Computed values

crystal	case	functional	remark	high-frequency dielectric constant	observed
2H-gallium monosulfide	geometry from r2SCAN plus rVV10 nonlocal correlation	PBEsol	on the structure from r²SCAN+rVV10	6.47	electronic permittivity = 6.54 (beta, hexagonal layered, single crystal, in the basal plane, 300 K, refractive index dispersion from transmission and reflection)